Simulation summary

Within r2SCAN, scandium substituting for zirconium in tetragonal zirconium nickel silicide ZrNi2Si2 in I4/mmm, No. 139 (1 in every 5 substituted) is found to have an a-axis lattice constant of 3.759 Å, a c-axis lattice parameter of 9.617 Å, an average nearest-neighbor distance at the 16-coordinate dopant site of 2.977 Å and a volume change per atom of 0.189 %.

Within HSE06, antimony substituting for copper in delafossite YCuO2 in R-3m, No. 166 (1 in every 7 substituted) is found to have an a-axis lattice constant of 3.511 Å, a c-axis lattice parameter of 17.48 Å, an average nearest-neighbor distance at the 2-coordinate dopant site of 2.169 Å and a volume change per atom of 1.420 %.

hexagonal promethium oxide was studied in r2SCAN, where its a-axis lattice constant equals 3.806 Å and its c-axis lattice parameter equals 5.974 Å. Experiment gives it a = 3.802, c = 5.954 Å (hexagonal A-type).

Within r²SCAN+D3(BJ), trigonal HfTi4S4Se6 in P3m1, No. 156 is found to have an a-axis lattice constant of 3.531 Å and a c-axis lattice parameter of 29.68 Å.

Within HSE06, baryte (barium sulfate) is found to have an a-axis lattice constant of 8.911 Å, a cell length b of 5.507 Å, a c-axis lattice parameter of 7.199 Å, a crystallographic density D_x of 4.388 g/cm3, an average nearest-neighbor distance of 1.690 Å and a shortest nearest-neighbor distance of 1.461 Å. Experiment gives it a = 8.886, b = 5.455, c = 7.16 Å (single crystal, 300 K, single-crystal X-ray diffraction, on the paper's own axes) and a density of 4.5 g/cm³ (orthorhombic, 298 K).

Within r2SCAN, Si substituting for Sb (next to 2 Sb and 4 Sn) in SnSb3 in Pmm2 (1 in 24) (remark: doubtful: the cells may differ in a second way, such as a distortion that only some of them made, so their differences needn't come from the stated change) is found to have an a-axis lattice constant of 4.295 Å, a cell length b of 6.039 Å, a c-axis lattice parameter of 4.625 Å, an average nearest-neighbor distance at the 6-coordinate dopant site of 2.939 Å and a volume change per atom of 1.378 %.

cubic Ta-Ru-Fe-Al compound TaRuFeAl in F-43m, No. 216 was studied in r2SCAN, where its a-axis lattice constant equals 6.023 Å, its crystallographic density D_x equals 11.09 g/cm3, its average nearest-neighbor distance equals 2.608 Å and its shortest nearest-neighbor distance equals 2.608 Å.

Within r2SCAN, Bi substituting for Ge in SrInGeH in P3m1 (1 in 9) is found to have an a-axis lattice constant of 4.488 Å, a c-axis lattice parameter of 5.163 Å, an average nearest-neighbor distance at the 3-coordinate dopant site of 2.916 Å and a volume change per atom of 2.580 %.

Magnesium substituting for zinc in trigonal Hf-Cu-Zn compound HfCuZn in P31m, No. 157 (1 in every 9 substituted) was studied in r2SCAN, where its a-axis lattice constant equals 6.783 Å, its c-axis lattice parameter equals 3.571 Å, its average nearest-neighbor distance at the 12-coordinate dopant site equals 2.861 Å and its volume change per atom equals 1.289 %.

Lead substituting for indium (next to 1 As and 3 Sb) in triclinic In3Ga2AsSb4 in P1, No. 1 (1 in every 9 substituted) was studied in r2SCAN, where its a-axis lattice constant equals 4.446 Å, its cell length b equals 6.345 Å, its c-axis lattice parameter equals 11.85 Å, its average nearest-neighbor distance at the 4-coordinate dopant site equals 2.912 Å and its volume change per atom equals 1.593 %.

Silver substituting for niobium in cubic Nb-Ru-Al compound NbRu2Al in Fm-3m, No. 225 (1 in every 8 substituted) was studied in r2SCAN, where its a-axis lattice constant equals 6.150 Å, its average nearest-neighbor distance at the 8-coordinate dopant site equals 2.687 Å and its volume change per atom equals -0.221 %.

CaIrSn3 in I4mm was studied in r2SCAN, where its a-axis lattice constant equals 4.767 Å, its c-axis lattice parameter equals 11.06 Å, its crystallographic density D_x equals 7.776 g/cm3, its average nearest-neighbor distance equals 2.751 Å and its shortest nearest-neighbor distance equals 2.522 Å.

Aluminum substituting for niobium (5-fold site) in gamma-Nb4N3 in I4/mmm, No. 139 (1 in every 20 substituted) was studied in r2SCAN, where its a-axis lattice constant equals 4.378 Å, its c-axis lattice parameter equals 8.615 Å, its average nearest-neighbor distance at the 5-coordinate dopant site equals 2.058 Å and its volume change per atom equals -0.834 %.

Boron substituting for carbon in hexagonal tantalum zinc carbide Ta3ZnC2 in P63/mmc, No. 194 (1 in every 16 substituted) was studied in r2SCAN, where its a-axis lattice constant equals 3.150 Å, its c-axis lattice parameter equals 18.54 Å, its average nearest-neighbor distance at the 6-coordinate dopant site equals 2.220 Å and its volume change per atom equals 0.365 %.

Within r2SCAN, chromium substituting for silicon in trigonal titanium disilicide (TiSi2) in P3212, No. 153 (1 in every 18 substituted) is found to have an a-axis lattice constant of 4.703 Å, a c-axis lattice parameter of 6.574 Å, an average nearest-neighbor distance at the 10-coordinate dopant site of 2.647 Å and a volume change per atom of 0.007 %.

orthorhombic thallium cadmium bromide TlCdBr3 in Pnma, No. 62 was studied in PBEsol, where its a-axis lattice constant equals 9.333 Å, its cell length b equals 4.098 Å, its c-axis lattice parameter equals 15.22 Å, its crystallographic density D_x equals 6.351 g/cm3, its average nearest-neighbor distance equals 2.839 Å and its shortest nearest-neighbor distance equals 2.669 Å. When it is measured, a = 9.379, b = 4.13, c = 15.419 Å (diffraction, on the paper's own axes).

A (110) thin film of Rb-Bi compound Rb3Bi (thickness: approx. 10 Å) was studied in PBEsol, where its a-axis lattice constant equals 6.302 Å, its cell length b equals 8.912 Å, its average nearest-neighbor distance equals 3.696 Å and its out-of-plane distance between the outermost atoms equals 7.188 Å.

Within r2SCAN, selenium substituting for phosphorus (next to 4 Nb and 2 Ta) in monoclinic TaNb3AsP3 in C2, No. 5 (Se doping level: 8.33%) is found to have an a-axis lattice constant of 4.769 Å, a cell length b of 11.54 Å, a c-axis lattice parameter of 4.768 Å, an average nearest-neighbor distance at the 6-coordinate dopant site of 2.629 Å and a volume change per atom of 0.649 %.

Within r2SCAN, lutetium substituting for scandium in C15 ScIr2 in Fd-3m, No. 227 (1 in every 8 substituted) is found to have an a-axis lattice constant of 7.387 Å, an average nearest-neighbor distance at the 16-coordinate dopant site of 3.116 Å and a volume change per atom of 0.563 %.

Silver substituting for tin (next to 3 Br and 3 I) in trigonal Sn3Br2I4 in P-3m1, No. 164 (1 in every 12 substituted) was studied in rVV10, where its a-axis lattice constant equals 4.431 Å, its c-axis lattice parameter equals 20.21 Å, its average nearest-neighbor distance at the 6-coordinate dopant site equals 3.028 Å and its volume change per atom equals -2.476 %.

Within r2SCAN, indium substituting for zinc in cubic scandium zinc oxide Sc2ZnO4 in Fd-3m, No. 227 (1 in every 4 substituted) is found to have an a-axis lattice constant of 8.812 Å, an average nearest-neighbor distance at the 4-coordinate dopant site of 2.159 Å and a volume change per atom of 2.962 %.

Within r2SCAN, trigonal palladium gold tin antimonide PdAuSnSb in P3m1, No. 156 is found to have an a-axis lattice constant of 4.240 Å, a c-axis lattice parameter of 5.592 Å, a crystallographic density D_x of 10.37 g/cm3, an average nearest-neighbor distance of 2.769 Å and a shortest nearest-neighbor distance of 2.762 Å.

MgCd2Cl6 in C2/m was studied in HSE06+D3, where its a-axis lattice constant equals 16.19 Å, its cell length b equals 3.783 Å, its c-axis lattice parameter equals 7.428 Å, its crystallographic density D_x equals 3.435 g/cm3, its average nearest-neighbor distance equals 2.567 Å and its interaxial angle β in the conventional cell equals 101.0 deg.

cubic vanadium rhodium antimonide VRhSb in F-43m, No. 216 was studied in r2SCAN, where its a-axis lattice constant equals 6.046 Å.

Within r2SCAN, F substituting for O (site 2 of 2) in TiSn2O6 in P42/mnm (1 in 24) is found to have an a-axis lattice constant of 4.707 Å, a c-axis lattice parameter of 9.452 Å, an average nearest-neighbor distance at the 3-coordinate dopant site of 2.185 Å and a volume change per atom of 0.869 %.

hexagonal Ti2NAs in P63/mmc, No. 194 was studied in r2SCAN, where its a-axis lattice constant equals 3.194 Å and its c-axis lattice parameter equals 11.61 Å.

orthorhombic cobalt hafnium silicide Co2HfSi2 in Fmmm, No. 69 was studied in r2SCAN, where its a-axis lattice constant equals 5.232 Å, its cell length b equals 5.233 Å, its c-axis lattice parameter equals 9.547 Å, its crystallographic density D_x equals 8.959 g/cm3, its average nearest-neighbor distance equals 2.347 Å and its mean nearest-neighbour (NN) distance of silicon for a coordination number of 5 equals 2.240 Å.

Se substituting for O (site 4 of 7) in Ag2S2O7 in P-1 (3.57% Se) was studied in PBEsol, where its a-axis lattice constant equals 6.948 Å, its cell length b equals 7.008 Å, its c-axis lattice parameter equals 7.252 Å, its average nearest-neighbor distance at the doped site equals 2.192 Å and its volume change per atom equals 5.531 %.

Chlorine substituting for carbon in rock-salt niobium carbide in Fm-3m, No. 225 (1 in every 16 substituted) was studied in r2SCAN, where its a-axis lattice constant equals 4.533 Å, its average nearest-neighbor distance at the 6-coordinate dopant site equals 2.537 Å and its volume change per atom equals 3.538 %.

Within HSE06, tetragonal cesium potassium sulfide Cs3KS2 in P-4m2, No. 115 is found to have an a-axis lattice constant of 5.670 Å, a c-axis lattice parameter of 8.013 Å, a crystallographic density D_x of 3.236 g/cm3, an average nearest-neighbor distance of 3.456 Å and a mean nearest-neighbour (NN) distance of potassium for a coordination number of 4 of 3.425 Å.

Within r2SCAN, potassium substituting for cesium in rhombohedral cesium technetium chloride CsTcCl6 in R-3m, No. 166 (1 in every 4 substituted) is found to have an a-axis lattice constant of 6.687 Å, a c-axis lattice parameter of 18.34 Å, an average nearest-neighbor distance at the 12-coordinate dopant site of 3.749 Å and a volume change per atom of -1.129 %.

Germanium substituting for phosphorus in dittmarite-type KH2CoPO5 (1 in every 4 substituted) was studied in r2SCAN, where its a-axis lattice constant equals 5.563 Å, its cell length b equals 8.327 Å, its c-axis lattice parameter equals 4.778 Å, its average nearest-neighbor distance at the 4-coordinate dopant site equals 1.762 Å and its volume change per atom equals 1.096 %.